Simulation summary

According to r2SCAN, Sn2Pb2Se3S (I4/mmm, No. 139) (under 1 GPa) has a volume of 27.2 Å³/atom.

According to PBE+U, Ba3IrCr2O9 (P63/mmc) has a volume of 13.5 Å³/atom.

According to PBEsol, WRb2Cl6 (Fm-3m, No. 225) has a volume of 26.5 Å³/atom. Experiment gives it a volume of 27.42 Å³/atom (293 K, diffraction).

According to MACE-MPA-0 (machine-learned potential), 1T-TiLiSe2 has a volume of 18.6 Å³/atom.